{"compound": "Fe-substituted polar orthorhombic HfO2 with Fe on 18.8% of cation sites and 4.69% of the O sites vacant to compensate it", "system": "stress-free, one quasi-random Hf26Fe6O61 cell, uniform polarization reversal with the polar and spacer layers swapping roles", "method": "DFT (PBEsol)", "remark": "the same calculation in r2SCAN+rVV10 missed its lab check; an electronic state is unsure; real films switch at far lower fields", "intrinsic coercive field from the maximum slope of the switching path, forward [MV/cm]": 9.3, "intrinsic Ec from the steepest slope of the path (backward) [MV/cm]": 5.7}
{"compound": "a free-standing (010) film of 12 cation layers cut from monoclinic (P21/c) Hf0.5Zr0.5O2", "system": "Hf and Zr in alternate planes, bare", "method": "r²SCAN+rVV10", "remark": "not checked against measurements", "separation of cation layers 7 and 8 (layer 1 at the face with the higher vacuum level) [Å]": 2.605, "separation of cation layers 8 and 9 (layer 1 at the face with the higher vacuum level) [Å]": 2.611, "separation of cation layers 9 and 10 (layer 1 at the face with the higher vacuum level) [Å]": 2.595, "separation of cation layers 10 and 11 (layer 1 at the face with the higher vacuum level) [Å]": 2.644, "separation of cation layers 11 and 12 (layer 1 at the face with the higher vacuum level) [Å]": 2.399}
{"compound": "amorphous phase of In-Ga-Zn-O with 1:3:6 cation stoichiometry", "system": "O atom (bonded to 1 In, 1 Ga and 1 Zn; 3.53 Å from the defect) at an O vacancy holding one H (charge +1; as H on metal; the missing O was bonded to 1 In, 1 Ga and 1 Zn; nearest metals Ga at 2.0 Å, Zn at 2.3 Å, In at 2.7 Å, Zn at 3.3 Å and Zn at 3.5 Å)", "method": "r2SCAN meta-GGA", "remark": "not checked against measurements; a learned potential made the glass; includes a lasting rearrangement of the glass; without the cell's charged background, about 0.2 eV higher per unit of positive charge; with the core hole its sign may differ", "initial-state O 1s binding energy relative to the average for oxygen in the defect-free film [eV]": -0.30, "O 1s BE shift (initial state only, same atom, defective minus pristine) [eV]": -0.05}
{"compound": "bare Cu(111) slab", "system": "surface Cu atom (bonded to 9 Cu, and to Cl of the adsorbate; level with the adsorbate-free surface's top heavy atom; one of 6 alike) beside the adsorbed product of the step MoO2Cl* → MoO2* + Cl* (earlier: MoO2Cl2 dissociates at its bond to Cl), coverage 1.14 per nm²", "method": "r²SCAN ΔSCF on r²SCAN+rVV10 geometries", "remark": "its lab check passed, but had no case like this; the product may have lower forms", "Cu 2p3/2 XPS peak position on a Fermi-referenced binding-energy scale calibrated with one measured line [eV]": 932.60, "Cu 2p3/2 relative binding energy (substrate line set to zero) [eV]": -0.20, "Cu 2p3/2 initial-state shift vs. the substrate line [eV]": -0.43, "Cu 2p3/2 XPS shift due to final-state effects, measured from the substrate's own peak [eV]": 0.23}
{"compound": "AlWB MAB phase", "measured": "a = 3.202, b = 13.906, c = 3.102 Å (single crystal, 293 K, single-crystal diffraction, on the paper's own axes)", "method": "r2SCAN meta-GGA", "lattice constant a [Å]": 3.2034, "cell parameter along the b axis [Å]": 13.911, "unit cell dimension c [Å]": 3.1062}
{"compound": "reaction Ti(CH3)Cl3* + Si* → Ti(CH3)Cl2* + SiCl* on Si-terminated C49-TiSi2(021) (axes a < c < b)", "method": "r²SCAN+rVV10//rev-vdW-DF2", "remark": "this method puts whole depositions too far uphill; the surface itself rearranges", "ΔE of reaction with adsorbates at infinite separation [eV]": -1.39}
{"compound": "gas-phase dissociation SiMe2Br → SiMeBr + CH3", "method": "r²SCAN-D4//ωB97X-D3(BJ)", "remark": "not checked against measurements", "bond strength (BDE, 0 K) [eV]": 2.50}
{"compound": "gaseous IrCl2(OH)", "system": "name: dichloro(hydroxo)iridium", "method": "ωB97M-V//ωB97X-D3(BJ)", "remark": "a ground state's spin is unsure", "triplet energy relative to the singlet (without ZPE) [eV]": 0.14}